[r2SCAN] YBiO4 (space group I41/a): gap slope with pressure = 14.6 meV/GPa, theoretical gap slope with log volume = -1.94 eV, theoretical least direct gap slope with log volume = -2.22 eV, hydrostatic bulk modulus = 133 GPa
[HSE06] ordered Cd0.2Zn0.8Se0.8S0.2 (space group Imm2): theoretical band gap = 2.30 eV
[r2SCAN+U] AgCuO2 (space group P63/mmc): volume = 11.7 Å³/atom; vs observed: AgCuO2 (R-3m): volume = 12.39 Å³/atom (diffraction)
[r2SCAN] Pd5Sn7 (space group I4mm): mean Bader charge (Pd) = -0.64 e, mean Bader charge (Sn) = 0.45 e
[r2SCAN] SmPt2Si2 (space group P4/nmm): plasma frequency = 4.85 eV, rms Fermi velocity = 5.80 ×10⁵ m/s, resistivity times mean free path = 12.8 ×10⁻¹⁶ Ω m², lowest plasma frequency = 3.36 eV, highest plasma frequency = 5.44 eV, resistivity times mean free path along best axis = 10.4 ×10⁻¹⁶ Ω m²
[r2SCAN] NaTlCaO3 (space group P21/m): electron density of states mass = 0.33 m_e, effective density of conduction states at 300 K = 4.7e+18 per cm³, distance to the next conduction band = 1.60 eV, hole mass = 1.9 m_e, hole density of states mass = 2.2 m_e, effective density of valence states at 300 K = 7.9e+19 per cm³
[r2SCAN] Cr3GaN (space group P-4m2): shear modulus = 67.7 GPa, Young's modulus = 173 GPa, Poisson ratio = 0.28, density = 6.35 g/cm³, hydrostatic bulk modulus = 128 GPa, universal anisotropy index = 0.37
[r2SCAN] SrBi2SnO6 (space group R3): mean Bader basin volume (Sr) = 16.5 Å³, mean Bader basin volume (Bi) = 19.9 Å³, mean Bader basin volume (Sn) = 10.8 Å³, mean Bader basin volume (O) = 14.9 Å³